First-principles data

crystal	symmetry	system	experimental value	method	remark	VBM depth below vacuum [eV]
Ba2CaB2O6	C2/m, no. 12	(100) surface plane, 4.2 Å film	-	GGA-PBEsol	-	3.64
ScCuS2	P3m1, no. 156	(11-20) surface plane, 7.4 Å film	-	HSEsol	-	5.73
WSSe	Cm, no. 8	freestanding sheet, 2 layers	-	PBE+D3(BJ)	doubtful	5.09
LaNO4	I41/amd	(110) surface, 5.0 Å film	-	GGA-PBE	-	6.11
α-quartz SiO2	P3221, no. 154	(0001) surface plane, 5.5 Å film	SiO2 (amorphous): ionisation energy = 9.4 eV	HSE06@PBE	-	9.64
diamond-cubic Ge	Fd-3m	(001) surface, 5.8 Å film, hydrogen-capped	-	GGA-PBE	-	5.13
HInO2	Pmn21, no. 31	(110) surface plane, 13.6 Å film	-	revPBE+D3(BJ)	-	6.29
MgZn4S5	Imm2, no. 44	(100) surface plane, 5.7 Å film	-	GGA-PBEsol	-	6.02
α-PbO2-type GeO2	-	(100) surface plane, 8.6 Å film	-	PBE+D3(BJ)	-	8.23
GaAlN2	P3m1, no. 156	(11-20) surface plane, 9.4 Å film	-	LDA	-	6.12
CdPbO2	P21/m, no. 11	(010) surface plane, 4.0 Å film	-	GGA-PBE	-	4.98
hexagonal diamond Sn	P63/mmc, no. 194	(10-10) surface plane, 8.0 Å film, hydrogen-capped	-	GGA-PBEsol	-	4.55
BiSbSTe2	C2/m	(010) surface, 8.4 Å film	-	GGA-PBEsol	-	5.01
zinc-blende GaP	F-43m	(110) surface, 13.5 Å film	ionisation energy = 6.01 eV ((110) face)	r²SCAN	-	5.58
Sc2AlN3	Immm, no. 71	(001) surface plane, 18.3 Å film	-	WC	-	3.32
In3Ga2P3As2	R3m, no. 160	(11-20) surface plane, 8.2 Å film	-	r²SCAN	-	5.38